At the HSE06 level, LiNbO3 (lithium metaniobate) (Amm2) shows a calculated band gap of 3.8 eV. As measured, LiNbO3 (R3c) has a band gap of 3.95 eV (optical absorption).
According to r2SCAN, a 2D slab of HfSe2Sn2Te4 (constrained to the Sn2GeTe4Se2 lattice) has a calculated band gap of 0.0 eV.
At the PBEsol level, Al2LaO6Y (R32) (ε_biax = +2.4% in the (0001) plane) shows a calculated band gap of 4.4 eV.
At the PBEsol level, In2LaO6Y (P4/mmm) shows a calculated band gap of 1.6 eV.
According to HSE03, CdCu2O4Sn (C2/m) has a calculated band gap of 1.3 eV.
According to r2SCANh, ordered Hf0.5Ti0.5O2 (Pmmm) (uniaxially strained by -3.6% along [100]) has a calculated band gap of 3.2 eV. Measurements on Hf0.5Ti0.5O2 (orthorhombic, Pbcn) find an optical gap of 3.42 eV (film, annealed, indirect allowed transition, XPS Hf:Ti 0.38:0.62, optical absorption).
According to WC, cubic zirconium(IV) oxide (Fm-3m) has a calculated band gap of 3.4 eV. Experiment gives it a band gap of 5.8 eV (cubic fluorite, indirect).
According to TPSS, Ag2AlCu (C2/c) has a calculated band gap of 0.0 eV.
At the PBE level, BN2Sb (P-62m) shows a calculated band gap of 0.0 eV.
According to HSE06@PBE, As2GeKNa (Ima2) (ε_biax = -1.5% in the (001) plane) has a calculated band gap of 1.3 eV.
At the PBEsol level, ordered Hf0.25Ti0.75Si (P2_1/m) shows a calculated band gap of 0.0 eV.
According to LDA, TiTaGe2Si2 (C2) has a calculated band gap of 0.0 eV.
According to PBE+D3(BJ), LaAsO4 (lanthanum orthoarsenate) (I4_1/amd) (at p = 12 GPa) has a calculated band gap of 4.0 eV.
At the HSE06 level, SrPbNd4O8 (Amm2) (+3% biaxial strain in the (010) plane, other dimensions held) shows a calculated band gap of 4.2 eV.
According to PBE0, ordered CuIn0.5Ga0.5O2 (P-6m2) (uniaxially strained by +1.5% along [0001]) has a calculated band gap of 2.3 eV.
According to HSE06@PBE, Al3PAs2 (I-4m2) (+2.4% uniaxial strain along [001]) has a calculated band gap of 2.1 eV.
At the HSE03 level, AlAsClCu (R3m) (+2.4% (0001) biaxial strain, out-of-plane dimension fixed) shows a calculated band gap of 2.1 eV.
At the WC level, BiMnSn (Fmmm) (-2.25% (010) biaxial strain, out-of-plane dimension fixed) shows a calculated band gap of 0.0 eV.
At the rSCAN level, TiTa2Nb2Ru5 (P4/mmm) (+3% biaxial strain in the (001) plane) shows a calculated band gap of 0.0 eV.
At the rev-vdW-DF2 level, ordered W0.25Mo0.75Se1.5Te0.5 (P3m1) (uniaxially strained by +2% along [1-100]) shows a calculated band gap of 0.6 eV.
According to PBEsol, In2O3 (diindium trioxide) (P3_121) (ε_biax = -1% in the (11-20) plane) has a calculated band gap of 0.3 eV. In experiments on unstrained In2O3 (cubic bixbyite, Ia-3), the optical gap is 3.75 eV.
At the PBE+D3 level, MgSn3O4 (Cm) (-1.2% uniaxial strain along [001]) shows a calculated band gap of 1.1 eV.
According to HSEsol, ScAlN2 (C2/m) has a calculated band gap of 1.5 eV.
According to WC, Ag2CoCu5 (P3m1) (uniaxially strained by -2.25% along [1-100]) has a calculated band gap of 0.0 eV.
According to r2SCAN, PbRu3O8 (Cmmm) has a calculated band gap of 0.0 eV.
According to LDA, Bi2Ni3Sn2 (C2/m) (-3% (010) biaxial strain, out-of-plane dimension fixed) has a calculated band gap of 0.0 eV.
According to HSE06@PBE, ordered LiTa0.5Nb0.5O3 (R3) (+2.25% (10-10) biaxial strain, out-of-plane dimension fixed) has a calculated band gap of 6.0 eV.
At the HSE06 level, ordered Ge1.5Si1.5N4 (P-6) (+2.4% (0001) biaxial strain, out-of-plane dimension fixed) shows a calculated band gap of 4.1 eV.
At the PBEsol level, ordered Si0.5Sn0.5 (Cm) (ε_biax = +2% in the (010) plane) shows a calculated band gap of 0.0 eV.
According to PBEsol, GaAlPSb (Pmm2) (+2.25% shear strain between [010] and [001]) has a calculated band gap of 0.2 eV.
According to PBE+D3(BJ), InS3Sb (R3m) (constrained to the InSbSe3 lattice) has a calculated band gap of 0.8 eV.
At the HSE06 level, ordered In0.75Ga0.25N (Cm) shows a calculated band gap of 1.2 eV.